Computed values

- rock-salt LaP in Fm-3m: DFT (PBE) V/N 27.7 Å3/atom [experimental value: volume = 27.34 Å³/atom (diffraction)]
- wurtzite InSb in P6₃mc, hexagonal: DFT-LDA V/N 33.7 Å3/atom [experimental value: InSb (F-43m): volume = 33.98 Å³/atom (diffraction)]
- YScO3 in Pnma: DFT (PBE) V/N 12.5 Å3/atom
- Nb₂Ta₂CN₃ in P6̄m2, hexagonal, +1.6% isotropic strain within the (0001) plane: SevenNet-l3i5 (machine-learned potential) V/N 11.3 Å3/atom
- CdMgTe₂ in R3m, rhombohedral: PET-OMAD-S (machine-learned potential) V/N 33.8 Å3/atom
- antiperovskite Li₃OCl, +2.25% isotropic strain within the (111) plane: PET-OMAD-S+D3(BJ) (machine-learned potential) V/N 11.1 Å3/atom
- fcc ScH₂: DFT (PBEsol) V/N 8.8 Å3/atom [experimental value: volume = 9.12 Å³/atom (diffraction)]
- β-V₂Zn₂O₇ in C2/m, monoclinic, under 1.5 GPa pressure: DFT (PBE) V/N 12.6 Å3/atom [experimental value: V2Zn2O7 (C2/m) at ambient pressure: volume = 12.71 Å³/atom (diffraction)]
- HfVO2S2 in Cmmm, at 16 GPa: DFT (PBEsol) V/N 13.4 Å3/atom
- B2 RhIn: DFT (PBE) V/N 17.2 Å3/atom [experimental value: volume = 16.32 Å³/atom (diffraction)]
- BaMoO3 in Pm-3m, at 20 GPa: r2SCAN meta-GGA V/N 12.1 Å3/atom
- Ru₂LaKO₆ in Amm2, orthorhombic, +4.5% isotropic strain within the (001) plane: rev-vdW-DF2 V/N 13.0 Å3/atom
- ZnPbS₂ in R3̄m, rhombohedral: PBEsol+D3(BJ) V/N 19.6 Å3/atom
- InNaCs₂I₆ in P4/mmm, tetragonal, under 1 GPa pressure: DFT (PBEsol) V/N 40.8 Å3/atom
- GeSi₄C₅ in R3m, rhombohedral: GFN1-xTB (tight binding) V/N 11.5 Å3/atom
- GaScO₃ in R3c, rhombohedral: revPBE V/N 11.1 Å3/atom
- Ba2FeTeO6 in Fm-3m: DFT (PBEsol) V/N 13.6 Å3/atom
- NbP in P6₃/mmc, hexagonal: SevenNet-l3i5 (machine-learned potential) V/N 19.6 Å3/atom
- Ag5CuSn2 in Pmm2, +1% uniaxial strain along [010]: PET-OMAD-S (machine-learned potential) V/N 17.5 Å3/atom
- ZrGeN₂ in R3̄m, rhombohedral: revPBE V/N 13.4 Å3/atom
- Zr₂Hf₃C₂N₃ in Cm, monoclinic, -1.5% isotropic strain within the (100) plane: PET-OMAD-S (machine-learned potential) V/N 11.7 Å3/atom
- Ti₂PbSrO₆ in P4/mmm, tetragonal, +0.75% isotropic strain within the (001) plane: PET-MAD-S 1.6 (machine-learned potential) V/N 12.1 Å3/atom
- Cd₂PI in R3m, rhombohedral, -0.5% isotropic strain within the (0001) plane: PBE+D3(BJ) V/N 30.9 Å3/atom
- C15 Ir₂Sc: SevenNet-l3i5 (machine-learned potential) V/N 17.0 Å3/atom [experimental value: volume = 16.53 Å³/atom (diffraction)]
- ZnCd₃Te₄ in Cm, monoclinic, +3% isotropic strain within the (001) plane: PET-OMAD-S (machine-learned potential) V/N 33.4 Å3/atom
- V₂TaN₃ in P6̄m2, hexagonal: DFT (PBE) V/N 9.5 Å3/atom
- CoMnLi₂P₂ in P4̄m2, tetragonal: MACE-MPA-0 (machine-learned potential) V/N 13.4 Å3/atom
- AgH in P63mc: MACE-MPA-0 (machine-learned potential) V/N 11.5 Å3/atom
- SiC in P6₃/mmc, hexagonal: DFT (PBEsol) V/N 8.3 Å3/atom [experimental value: SiC (R3m): volume = 10.35 Å³/atom (diffraction)]
- HfTi3Si3Ge in Pm: DFT (PBE) V/N 15.8 Å3/atom
- CdHgTe2 in P-4m2: Stillinger-Weber (force field) V/N 33.8 Å3/atom
- Ga₂InAlS₆ in R3, rhombohedral, -1.2% isotropic strain within the (0001) plane: PET-OMat-S (machine-learned potential) V/N 19.2 Å3/atom